DFT results

| compound | symmetry | case | method | remark | result | lab value |
|---|---|---|---|---|---|---|
| tetragonal RuCaBa2O6 | I4/m, No. 87 | S_O (site 2 of 2), 1 in 18 | r²SCAN | not the ground state | DOS within ~0.4 eV of EF 0.327 states/eV per atom; spin polarisation in the vicinity of the Fermi level 88.10 %; total spin magnetic moment of the cell 6 Bohr magnetons; largest atomic spin magnetic moment 1.270 Bohr magnetons | - |
| TiMo2VS8 | P3m1 | Sc substituting for Mo (site 1 of 2), 1 in 6 | r²SCAN | - | DOS within ~0.4 eV of EF 0.298 states/eV per atom; spin polarisation in the vicinity of the Fermi level -5.72 %; total spin magnetic moment of the cell 2.878 Bohr magnetons; largest atomic spin magnetic moment 1.009 Bohr magnetons | - |
| GdSI | - | freestanding sheet | PBEsol | - | CBM depth below vacuum 4.87 eV | - |
| cubic SnNiCoZr | F-43m, No. 216 | - | PBEsol | - | lowest zone-center optical phonon frequency (negative if imaginary) 70.18 cm^-1 | - |
| KMnTe2 | I-4m2 | (100) surface, 8.5 Å film | PBEsol | - | net spin moment 1.00 μ_B/atom | - |
| HfZr2S2Se4 | Cm | - | HSE12s | doubtful | effective mass of electrons 0.56 mₑ | - |
| trigonal ordered Mg0.5Zn1.5Y | P-3m1, No. 164 | La_Y (site 3 of 3), 1 in 12 | LDA | doubtful: it includes the strain energy of another functional's geometry | substitutional energy 0.34 eV | - |
| tetragonal Al2Pt3Nb | P4/mmm, No. 123 | (101) surface plane, 5.5 Å film | HSE06 | - | theoretical band gap 0.00 eV | - |
| rhombohedral GaIr2Ca3 | R-3c, No. 167 | Ir_i^{0}, 24-atom cell | r²SCAN+SOC | - | DOS within ~0.4 eV of EF 0.480 states/eV per atom | - |
| orthorhombic Sn2BaF5I | Pmma, No. 51 | Cl_F (site 3 of 3), 1 in 20 | PBEsol | - | substitutional energy 2.41 eV | - |
| chalcopyrite CdGeP2 | I-42d | - | HSE06 | - | theoretical largest energy gap near the Fermi level 1.704 eV; theoretical electronic gap between occupied and empty levels 1.704 eV | band gap 1.8 eV |
| cubic Al16Ir7Ti6 | Fm-3m, No. 225 | Zn_Al (13-fold site), 1 in 16 | SOGGA | - | substitutional energy 1.04 eV | - |
| triclinic ZnCd5S2Te4 | P1, No. 1 | I_Te (site 3 of 4), 1 in 8 | HSE06 | doubtful: it includes the strain energy of another functional's geometry | substitutional energy 1.11 eV | - |
| monoclinic PdFeSb4 | P2_1/c, No. 14 | (010) surface plane, 12.7 Å film | r²SCAN | doubtful: the cells may differ in a second way, such as a distortion that only some of them made, so their differences needn't come from the stated change | DOS within ~0.2 eV of EF 0.394 states/eV per atom | - |
| monoclinic V3Mg2O8 | C2/m, No. 12 | (100) surface plane, 9.8 Å film | PBEsol | - | surface formation energy 1.15 J/m^2 | - |
| cubic ZnAuPdMg | F-43m, No. 216 | - | PBEsol | - | theoretical band gap 0.00 eV | - |
| orthorhombic P4N6O | Pnnm, No. 58 | (010) surface plane, 10.3 Å film | r²SCAN+D3(BJ)-ATM | - | theoretical min. direct gap 2.939 eV | - |
| HfGaAl | P4/nmm | (001) surface, 20.9 Å film | optB88-vdW | - | workfunction 4.35 eV | - |
| rhombohedral Cu3Ni3Ti2 | R32, No. 155 | (10-10) surface plane, 5.9 Å film | r²SCAN | - | average nearest-neighbour interatomic distance 2.386 Å; height difference between the highest and lowest nuclei in the film 4.249 Å; minimum interatomic distance 2.298 Å | - |
| tetragonal ordered Si0.5Ge0.5 | P-4m2, No. 115 | Vac_Ge^{0} (next to 2 Ge and 2 Si), 64-atom cell | r²SCAN | - | average nearest-neighbor outward relaxation at the defect site -0.228 Å; greatest distance moved by any host atom 0.403 Å | - |
| V4Fe5Ga | P4/mmm | - | PBEsol | - | net spin moment 0.23 μ_B/atom | - |
| Mn2RhGa | F-43m | neutral Rh vacancy, 32-atom cell, from the pure elements | r²SCAN | not the ground state; doubtful: it includes the strain energy of another functional's geometry | E_f 2.89 eV | - |
| FeBi2HfO6 | P21/c | Pb substituting for Bi, 1 in 8 | revPBE0 | doubtful: the result may owe much to the strain of another method's geometry | theoretical largest energy gap near the Fermi level 1.000 eV; theoretical electronic gap between occupied and empty levels 1.000 eV | - |
| tetragonal W5Ta3 | P4/mmm, No. 123 | - | PBEsol | - | atomic volume 16.3 Å3/atom | - |